Calculated properties

According to HSE06, monoclinic strontium orthosilicate (temperature: 300) has a lattice thermal conductivity in its best direction at 300 K by the Boltzmann equation in HSE06 of 2.11 W/(m K), a mean lattice thermal conductivity with one isotope of each element at 300 K by the Boltzmann equation in HSE06 of 1.72 W/(m K), a share of the heat-carrying phonons' scattering that is by four-phonon collisions at 300 K by the Boltzmann equation in HSE06 of 11.0 %, a free path beyond which half of the heat is carried at 300 K by the Boltzmann equation in HSE06 of 13.0 nm, a lattice thermal conductivity along a at 300 K by the Boltzmann equation in HSE06 of 1.58 W/(m K) and a lattice thermal conductivity along b at 300 K by the Boltzmann equation in HSE06 of 2.11 W/(m K).
At the r2SCAN level, the (110) surface of Al4GeAs2Se in I-4 (remark: may be polar) shows a surface energy of 0.86 J/m2.
According to phonons alone in r2SCAN, at 300 K, DyCu2In in Fm-3m, No. 225 has a mean free path of electrons at 300 K in r2SCAN of 9.6 nm.
According to r2SCAN, Co2Pt in Immm has a volume of 12.5 Å³/atom.
At the r2SCAN level, Y4MnGa12 in Im-3m, No. 229 shows an energy of formation of -0.57 eV/atom.
At the rev-vdW-DF2 level, As2Cl5 in P-1, No. 2 shows a net moment of 0.00 μB/atom.
According to r2SCANh, of the electrons alone, at long wavelengths, Ba2HgMoO6 in I4/m has a birefringence of 0.009 and a refractive index of 2.266.
According to HSE06, CdZn2Ge3As2P4 in Fdd2, No. 43 has a calculated band gap of 1.65 eV.
According to PBEsol, Ti5Pt3 in P6_3/mcm, No. 193 has a lowest plasma frequency of any direction of 1.79 eV, a highest plasma frequency of any direction of 3.58 eV, a plasma frequency along a of 1.79 eV, a plasma frequency along b of 1.79 eV, a plasma frequency along c of 3.58 eV and a root-mean-square Fermi velocity of 1.99 10⁵ m/s.
At the DD-r2SCANH with spin-orbit coupling level, InNbO3 in R3m shows an excess of the least direct gap over the band gap by DD-r2SCANH of 0.25 eV.
According to r2SCAN, TiO2 (titania) in Fd-3m, No. 227 has a shear modulus of 18 GPa and a Young's modulus of 52 GPa. In experiments on TiO2 (phase not stated), the Young's modulus is 283 GPa (298 K, isotropic average from single-crystal elastic constants). In experiments on TiO2 (tetragonal), the shear modulus is 113 GPa (293 K, polycrystal average from single-crystal data).
At the Eliashberg theory (on r2SCAN's linear response, with PBEsol's spin-orbit correction) level, TiTaRu2 in Fm-3m, No. 225 (spin-orbit: if heavy) shows a coherence length without defects in r2SCAN, with any correction for spin-orbit coupling of 53 nm, a spread of the superconducting gap over the Fermi surface in r2SCAN, with any correction for spin-orbit coupling of 59 % and a product of λ and the phonons' mean square energy in r2SCAN, with any correction for spin-orbit coupling of 262 meV².
According to r2SCANh, tetragonal stannous oxide has a volume of 17.8 Å³/atom. Experiment gives SnO (P4/nmm) a volume of 17.46 Å³/atom (diffraction).
At the r2SCAN with the coupling to phonons level, Mo4TcSiB2 in I4/mcm, No. 140 (spin-orbit: if heavy) shows a Sommerfeld coefficient γ in r2SCAN, with any correction for spin-orbit coupling of 27.00 mJ/(mol K²).
At the r2SCANh level, Cs3Lu2Ge3TaTeO16 in Cm, No. 8 shows a calculated least direct gap of 4.97 eV, a density of 4.59 g/cm³ and an energy above competing phases of 22 meV/atom.
At the r2SCANh level, Ca7(CN2)3F8 in P21/m shows an energy of formation of -2.63 eV/atom.